MACE-MPA-0 (machine-learned potential) predicts that trigonal Bi₂NiRu [No. 164] (+0.8% biaxial strain parallel to (0001)) has a volume of 20.3 Å³/atom.
DFT-PBE gives tetragonal NiLa₂O₄ [No. 139] (2 GPa) a volume of 14.3 Å³/atom. Experiment gives NiLa2O4 (I4/mmm) at ambient pressure a volume of 13.61 Å³/atom (diffraction).
GW (G0W0 from LDA) gives trigonal Al₃P₂As [No. 156] a calculated band gap of 1.78 eV.
DFT-PBEsol gives CuAu-ordered CuInS2 [P-4m2] (+1% uniaxial strain along [100]) (remark: without LO-TO splitting) a top optical phonon of 300 cm-1. When unstrained CuInS2 (I-42d) is measured, the highest zone-centre phonon is 328 cm⁻¹ (infrared spectroscopy).